{"compound": "CsBiMn₄Te₃", "space_group": "Amm2", "system": "(113)-oriented surface", "method": "DFT-r2SCAN", "surface energy σ [J m-2]": 0.3}
{"compound": "YCu₃Ru₄O₁₂", "space_group": "Im3̄", "method": "r2SCAN+U", "bulk modulus [GPa]": 240}
{"compound": "SrAg3GaSe4", "space_group": "Pca21", "method": "r2SCAN+rVV10", "ΔEf [eV/atom]": -0.8}
{"compound": "Mo₂SiO₇", "space_group": "P2", "method": "r2SCAN+rVV10", "density [g/cm³]": 4.55, "energy above the lowest-energy combination of other phases [meV atom⁻¹]": 57, "cohesive energy [eV/atom]": 6.03, "DOS(EF) [per eV per atom]": 0.15}
{"compound": "LaCr₃", "space_group": "C2/m", "method": "DFT-r2SCAN", "net magnetic moment μ [μB/atom]": 0.0}
{"compound": "LaBiFe2O6", "space_group": "R3", "method": "DFT-HSE06", "net magnetic moment μ [μB/atom]": 0.0}
{"compound": "MgB₂C₆", "space_group": "F222", "method": "DFT-HSE06", "calculated Eg [eV]": 0.0}
{"compound": "Ge₂Se₅", "space_group": "P2₁/c", "method": "r2SCAN+rVV10", "calculated Eg [eV]": 1.8}
{"compound": "scandium thiophosphate (ScPS₄)", "space_group": "Cmc2₁", "method": "DFT-r2SCAN", "density [g/cm³]": 2.30, "energy above the lowest-energy combination of other phases [meV atom⁻¹]": 12, "cohesive energy [eV/atom]": 4.26}
{"compound": "Zn₂Sn₂As₃P", "space_group": "C2", "method": "r2SCAN+rVV10", "density [g/cm³]": 5.33, "energy above the lowest-energy combination of other phases [meV atom⁻¹]": 2, "cohesive energy [eV/atom]": 3.13}
{"compound": "FeGaGe₂", "space_group": "P3̄m1", "method": "DFT-r2SCAN", "volume per atom [Å3/atom]": 19}
{"compound": "Mn₂Pd", "space_group": "Cmcm", "method": "r2SCAN+rVV10", "volume per atom [Å3/atom]": 15}
{"compound": "Nd₂NiPtO₆", "space_group": "P2₁/c", "system": "(111)-oriented surface", "method": "DFT-r2SCAN", "surface energy σ [J m-2]": 1.6}
{"compound": "wurtzite CuI", "space_group": "P63mc", "method": "DFT-r2SCAN", "volume per atom [Å3/atom]": 27, "lab value": "volume 28.51 Å³/atom (diffraction)"}
{"compound": "KV₄S₈", "space_group": "P6̄m2", "method": "DFT-r2SCAN", "remark": "the magnetic order is undecided", "site magnetic moment (max.) [μ_B]": 0.93, "magnetization [T]": 0.00}
{"compound": "post-aragonite barium carbonate", "method": "DFT-r2SCAN", "rigidity modulus [GPa]": 23, "E [GPa]": 63}
{"compound": "niter (nitrate of potash)", "method": "r2SCAN+rVV10", "rigidity modulus [GPa]": 10, "E [GPa]": 27, "lab value": "shear modulus 7.17 GPa, Young's modulus 18.9 GPa"}
{"compound": "RhIn₂", "space_group": "Fm3̄m", "method": "DFT-r2SCAN", "rigidity modulus [GPa]": 32, "E [GPa]": 86}
{"compound": "AuSbSe₂", "space_group": "C2/c", "method": "r2SCAN+rVV10", "net magnetic moment μ [μB/atom]": 0.0}
{"compound": "LaFeSnO₅", "space_group": "Pna2₁", "method": "r2SCAN+U+rVV10", "density [g/cm³]": 6.25, "energy above the lowest-energy combination of other phases [meV atom⁻¹]": 43}
{"compound": "LiLa3HfTiO9", "space_group": "P1", "method": "DFT-r2SCAN", "bulk modulus [GPa]": 115}
{"compound": "ZrNb₂C₂", "space_group": "Immm", "method": "PBEsol+DMFT at 600 K with a fixed double counting, paramagnetic", "DMFT gap in the paramagnetic phase [eV]": 0.0, "m*/m_band (DMFT)": 1.06, "electronic specific heat coefficient γ per formula unit from dynamical mean-field theory [mJ/(mol K²)]": 3.8, "largest equal-time local moment ⟨m_z²⟩^(1/2) from dynamical mean-field theory (DMFT) [μ_B]": 1.67, "largest dynamically screened local magnetic moment along a single axis in the paramagnetic phase (DMFT) [μ_B]": 0.03}
{"compound": "PbMgO(CO3)", "space_group": "Pnma", "method": "DFT-HSE06", "elastic modulus E at the HSE06 level [GPa]": 81, "rigidity modulus [GPa]": 32, "B [GPa]": 54, "smallest directional shear modulus [GPa]": 12.6, "fraction of the volume contraction along the least compressible direction [%]": 17.6}
{"compound": "Ba2Ca3O5", "space_group": "C2/m", "method": "DFT-r2SCAN", "volume per atom [Å3/atom]": 17}
{"compound": "Fe₄SiAs₃", "space_group": "P6₃/mmc", "system": "(202̄1)-oriented surface", "method": "DFT-r2SCAN", "surface energy σ [J m-2]": 1.0}
{"compound": "NaBaTaTcO₆", "space_group": "F4̄3m", "method": "DFT-HSE06", "net magnetic moment μ [μB/atom]": 0.0}
{"compound": "Ag4CoS3", "space_group": "Pca21", "method": "r2SCAN+rVV10", "ΔEf [eV/atom]": -0.2}
{"compound": "Hf3O", "space_group": "R-3c", "method": "DFT-PBEsol", "bulk modulus [GPa]": 159}
{"compound": "LaRh₃B₂", "space_group": "P6/mmm", "method": "the RPA on formation and cohesion (on r2SCAN's orbitals)", "formation energy E_f at the RPA level [eV/atom]": -0.64}
{"compound": "V₂NiPtSi₂", "space_group": "Pmn2₁", "method": "DFT-r2SCAN", "volume per atom [Å3/atom]": 13}
{"compound": "SrGa₂GeN₄", "space_group": "P6₁22", "method": "DFT-r2SCAN", "ΔEf [eV/atom]": -0.5}
{"compound": "Sc₂BiS", "space_group": "R3̄m", "method": "DFT-r2SCAN", "net magnetic moment μ [μB/atom]": 0.0}